{"formula": "InPaF8", "sg": "P-4, No. 81", "case": "ion: F, by: vacancy", "xc": "the learned potential PET-MAD (on structures that it relaxed and DFT didn't)", "MLIP energy barrier for fluorine migration via the vacancy mechanism [eV]": 0.20, "MLIP migration energy for three-dimensional vacancy-mediated F diffusion [eV]": 0.32}
{"formula": "Li3GaBr4", "sg": "Pm-3m, No. 221", "xc": "r2SCAN+rVV10", "total magnetic moment per atom [μ_B/atom]": 0.0}
{"formula": "Na4AgHgF8", "sg": "I4/mmm", "xc": "DFT-r2SCAN", "theoretical band gap E_g [eV]": 0.8}
{"formula": "WIrB4", "sg": "Pmmn, No. 59", "case": "treated as non-magnetic", "xc": "DFT-r2SCAN", "mean atomic volume [Å3/atom]": 9}
{"formula": "Ca6PtHg3", "sg": "Immm, No. 71", "xc": "DFT-r2SCAN", "heat of formation [eV atom⁻¹]": -0.6}
{"formula": "SrLa2Mg2Sn3", "sg": "P4/mmm, No. 123", "xc": "DFT-r2SCAN", "ρ [g/cm^3]": 5.02, "E_hull (compound itself excluded from the hull) [meV per atom]": 125, "cohesive energy per atom [eV atom⁻¹]": 3.48, "D(E_F) [per eV per atom]": 0.81}
{"formula": "Cs2HgPdCl6", "sg": "P4/mmm, No. 123", "xc": "DFT-HSE06", "theoretical lowest direct bandgap [eV]": 1.09}
{"formula": "Pu3Pb", "sg": "Pm-3m, No. 221", "experimental value": "volume 26.57 Å³/atom (diffraction)", "xc": "DFT-r2SCAN", "mean atomic volume [Å3/atom]": 28}